Calculated properties

formula, space group, system, theory, remark, result, measured
Nb6AlBi, P4/mmm, -, DFT (PBEsol), -, volume per atom 19 Å³/atom, -
Li2Cu2SiTe3Se, "Pnma, No. 62", -, r2SCAN meta-GGA, -, formation enthalpy -0.5 eV/atom, -
TlHfO(AsO4), "Pna21, No. 33", (201) facet, r2SCAN meta-GGA, may be polar, E_surf 0.9 J/m2, -
BaCu3GeO, I4/mmm, -, r²SCAN+rVV10, -, crystal density 7.19 g/cc; ΔE vs. competing phases 111 meV per atom; cohesive energy of the solid 4.46 eV/atom; density of states at the Fermi energy 0.22 per eV per atom, -
Li2H4TeO6, C2/m, -, r²SCAN+rVV10, -, incompressibility 56 GPa, -
strontium hexaaluminate (SrAl12O19), -, -, an estimate of Ce³⁺'s light (PBEsol ΔSCF and a learned potential's force constants), -, estimated ΔE_Stokes(Ce³⁺) 0.42 eV; estimated PL linewidth of each Ce(III) doublet component at T = 300 K 268 meV, -
(10-14)-oriented silicon carbide surface, "R3m, No. 160", -, r2SCAN meta-GGA, may be polar, E_surf 3.3 J/m2, SiC (phase not stated): mean surface energy 2.8 J/m² (ceramic)
ZnAlCrO4, "Imma, No. 74", -, r²SCAN+U, -, net magnetization 0.0 μB per atom, -
Pd3PtB2, P21, -, r2SCAN meta-GGA, -, volume per atom 13 Å³/atom, -
(103)-oriented MgZn3Te4 surface, "I-42m, No. 121", -, r2SCAN meta-GGA, -, E_surf 0.5 J/m2, -
ScHf2PtGeSi, "Cmcm, No. 63", -, r2SCAN meta-GGA, -, crystal density 10.45 g/cc; ΔE vs. competing phases 67 meV per atom; cohesive energy of the solid 6.11 eV/atom; density of states at the Fermi energy 0.59 per eV per atom, -
AgZn2AlSe4, "I-4, No. 82", -, HSE06+D3, -, formation enthalpy -0.7 eV/atom, -